DFT results

| Crystal | Space group | System | Method | Remark | Result | experiment |
|---|---|---|---|---|---|---|
| AgAlCuFeTe4(103) slab | Pmm2 | - | r2SCAN+rVV10 | may be polar | γ_surf 0.4 J m-2 | - |
| Mn6Nb2V | P1 | - | r²SCAN | - | formation energy from the elements 0.0 eV per atom | - |
| NiS4W | Ibam | - | r2SCAN+rVV10 | - | magnetization M 0.0 μB/atom | - |
| Ga3Ge3Mn10 | P-62m | - | GGA-PBEsol | - | formation energy from the elements 0.0 eV per atom | - |
| Y5C | C2/m | - | r²SCAN | - | maximum local magnetic moment 0.18 μ_B; saturation magnetic polarisation Js 0.00 T; magnitude of the spin polarization at the Fermi level 0.00 %; ferromagnetic stabilization energy relative to the lowest competing magnetic order -11 meV per magnetic atom | - |
| PbBiOF3 | P4/nmm | - | r²SCAN | - | K0 95 GPa | - |
| Ag2RhSiSe5 | C2/m | - | r2SCAN+rVV10 | - | cell volume per atom 22 Å^3/atom | - |
| Zr3WN6 | Ia-3 | - | r2SCANh | - | magnetization M 0.0 μB/atom | - |
| AlO4V | I-4 | - | r²SCAN | - | formation energy from the elements -2.8 eV per atom | - |
| BaNiO4Y | Cmcm | - | r2SCAN+U | the magnetic order is undecided | maximum local magnetic moment 1.26 μ_B; saturation magnetic polarisation Js 0.13 T; magnitude of the spin polarization at the Fermi level 100 %; ferromagnetic stabilization energy relative to the lowest competing magnetic order 2 meV per magnetic atom | - |
| BaZr4Si2 | Aea2 | - | r²SCAN | - | crystal density 4.99 g/cm3; energy above the lowest-energy combination of other phases 82 meV per atom; energy of cohesion 5.50 eV per atom; DOS at EF 0.58 per eV per atom | - |
| Ca2CoSn5 | I-42d | - | r²SCAN | - | G-modulus 13 GPa; Young modulus 37 GPa | - |
| Fe8NiPt7 | P4/mmm | - | r2SCAN with spin-orbit coupling in second variation | - | r2SCAN orbital moment on the atom with the largest magnetic moment 0.059 μ_B | - |
| SrY2S4 | C2/m | - | diffusion Monte Carlo on cohesion (with LDA's fixed nodes, against r2SCAN) | - | cohesive energy correction ΔE_coh from diffusion quantum Monte Carlo 0.14 eV per atom | - |
| Fe4O12PbV2 | R3m | - | r2SCAN+U | - | crystal density 4.96 g/cm3; energy above the lowest-energy combination of other phases 53 meV per atom | - |
| AsAu2PZr | Pmm2 | - | r2SCAN+rVV10 | - | crystal density 9.72 g/cm3; energy above the lowest-energy combination of other phases 87 meV per atom; energy of cohesion 4.59 eV per atom; DOS at EF 0.35 per eV per atom | - |
| MnSb2Ti5 | I4/mcm | - | r²SCAN | - | maximum local magnetic moment 2.62 μ_B; saturation magnetic polarisation Js 0.11 T; magnitude of the spin polarization at the Fermi level 23 %; ferromagnetic stabilization energy relative to the lowest competing magnetic order 9 meV per magnetic atom | - |
| AuBiZn2 | P-3m1 | - | r2SCAN+rVV10 | - | formation energy from the elements 0.0 eV per atom | - |
| Mn3ScSi | Pnma | - | r²SCAN | - | magnetization M 0.0 μB/atom | - |
| wurtzite BeSe | P63mc | - | HSE | - | theoretical band gap 4.1 eV | BeSe (F-43m): band gap = 4.0 eV |
| B2CoTa2 | Immm | - | r²SCAN | - | cell volume per atom 11 Å^3/atom | - |
| Rb3Ba7Ni5Ir5O30 | P3m1 | - | r²SCAN | - | cell volume per atom 14 Å^3/atom | - |
| Be2KO5Ta | R3m | - | HSE | - | theoretical band gap 4.8 eV | - |
| Mn4Tl3As4 | I4/mmm | - | r²SCAN | - | cell volume per atom 23 Å^3/atom | - |
| O6STe | P-1 | - | r2SCAN+U+rVV10 | - | formation energy from the elements -1.1 eV per atom | - |
| MgFeAs | P4/nmm | double counting: fixed, bands: pbesol, kelvin: 600 | PBEsol+DMFT at 600 K with a fixed double counting | - | magnetic-ion PDOS normalized to the total DOS at the poorer DMFT gap edge (0 when the gap is absent or determined by a wide band) 0.00 % | - |
| Cu5O4Ru | P2/m | - | r²SCAN | - | cell volume per atom 12 Å^3/atom | - |
| MnNiSc6 | Pmc21 | - | r²SCAN | - | magnetization M 0.0 μB/atom | - |
| CoGaSb2 | Cm | - | r2SCAN+rVV10 | - | magnetization M 0.0 μB/atom | - |
| CrInO3 | Pnma | - | r²SCAN | - | maximum local magnetic moment 2.38 μ_B; saturation magnetic polarisation Js 0.00 T; ferromagnetic stabilization energy relative to the lowest competing magnetic order -23 meV per magnetic atom | ordered moment = 2.5 μB (for Cr, at 1.5 K, by neutron diffraction, on a polycrystal) |
| LaO6Sr2Ta | P1 | - | r²SCAN | - | magnetization M 0.0 μB/atom | - |
| Mn11Nb4V3 | P4/mmm | - | GGA-PBEsol | - | G-modulus 69 GPa; Young modulus 187 GPa | - |